Calculated properties

With DFT-PBEsol, we obtain for MgGeFe4O8 [F-43m] a density of states within about 0.4 eV of the Fermi level of 0.451 states/eV per atom, a spin polarisation near the Fermi level of -68.53 % and a largest spin moment on one atom of 3.574 μB. Calculations on a two-dimensional (2D) nanosheet of ZrSnS₂Se₂ [P2/m, no. 10] (2L) with DFT (LDA) yield a work function of 6.2 eV. With PET-OMat-S (machine-learned potential), we obtain for the (001) face of FeB-type HfSi (5.2 Å slab) a surface energy of 2.2 J/m2. With PBE+D3(BJ), we obtain for As_S in orthorhombic SiS₂ (1/24 substitution) a net spin moment of the cell of 1 μB and a largest spin moment on one atom of 0.339 μB. With PBE0+D3(BJ), we obtain for the (100) surface of Y2ScInN4 [I-4m2] (9.6 Å film) an ionization potential of 4.5 eV. With BLYP, we obtain for the (101) face of LaMn₂Si₂ [I4/mmm, no. 139] (11.1 Å slab) a work function of 4.2 eV. With DFT (r2SCAN), we obtain for the (001) face of Ba₂CuO₃ [Immm, no. 71] (19.4 Å slab) (remark: doubtful) a density of states within about 0.2 eV of the Fermi level of 0.113 states/eV per atom. Calculations on Sc₃Al [Pm3̄m, no. 221] with DFT-PBEsol yield a density of states within about 0.2 eV of the Fermi level of 1.369 states/eV per atom and a mean Fermi velocity of 2.360 10⁵ m/s. With DFT-PBEsol, we obtain for TiSi2-type TiGe₂ a volume of 15 Å³/atom. Experiment gives TiGe2 (Fddd) a volume of 15.97 Å³/atom (diffraction). Calculations on a neutral Al-on-Ga antisite (site 1 of 5) in Ga5AlN6 [Cm] (36-atom cell, from the pure elements) with vdW-DF-C09 (remark: doubtful: it includes the strain energy of another functional's geometry) yield a formation energy of -1.9 eV. With DFT (r2SCAN), we obtain for the (100) face of SiO₂ [Pna2₁, no. 33] (10.2 Å slab) an electron affinity of 4.3 eV. Experimentally, SiO2 (amorphous) has an electron affinity of 0.9 eV (298 K). With DFT-PBE, we obtain for the (010) face of Ca₂PbO₄ [Pbam, no. 55] (9.9 Å slab) an ionization potential of 5.2 eV.